We ran TASK on the (100) Mg3Hf2TiN6 surface in C2/m (13.2 Å film) and found that its ionization potential (IP) is 3.58 eV.
We ran HSE06 on Rh12CoNi3 in P4/mmm and found that its DOS near E_F (about ±0.4 eV) is 0.689 states/eV per atom, its spin polarization around the Fermi energy is -27.56 % and its maximum local spin moment is 2.434 μB.
We ran PBEsol on neutral antisite Sb on the Zn sublattice in Ca3Au2Zn2Sb4 in P-3m1 (44-atom cell) and found that its DOS near E_F (about ±0.4 eV) is 0.183 states/eV per atom.
When PdSeO3 (P21/m) is measured, the optical gap is 2.71 eV (nanostructure, 2 layers, UV-vis absorption). When a sheet of PdSeO3 in C2/m (2 layers) is calculated with HISS, the computed band gap E_g is 3.24 eV.
When the (100) RhGa3 surface in P42/mnm (16.2 Å film) is calculated with r2SCAN, the E_vac − E_F is 4.62 eV.
We ran r2SCAN on substitutional Hf on the Ti site (site 1 of 2) in Ti4SnC2Se in P-6m2 (1 in 16) and found that its cell length a is 3.229 Å, its c lattice constant is 12.72 Å, its doped-site bond distance d_avg, averaged over the 3 nearest neighbours is 2.238 Å and its relative change in mean atomic volume is 1.279 %.
When substitutional B on the Co site in PdCoO2 delafossite (1 in 7) is calculated with rMS-RPBEl, the DOS near E_F (about ±0.4 eV) is 0.189 states/eV per atom.
When Sr2Mg6Sn3 in P31m is calculated with r2SCAN, the DOS near E_F (about ±0.4 eV) is 0.302 states/eV per atom.
When Y3Zn2Ga in P4/mmm is calculated with HSE06, the DOS near E_F (about ±0.2 eV) is 0.612 states/eV per atom.
When InSnBi in F-43m is calculated with LDA (remark: doubtful), the DOS near E_F (about ±0.4 eV) is 0.280 states/eV per atom.
When the (001) surface of pyrite-type GeN2 in Pa-3 (11.7 Å film) is calculated with N12, the ionization potential (IP) is 4.80 eV.
We ran r2SCAN+rVV10 on substitutional Ge on the Al site in C11b Cr2Al in I4/mmm (1 in 9) and found that its DOS near E_F (about ±0.4 eV) is 0.710 states/eV per atom.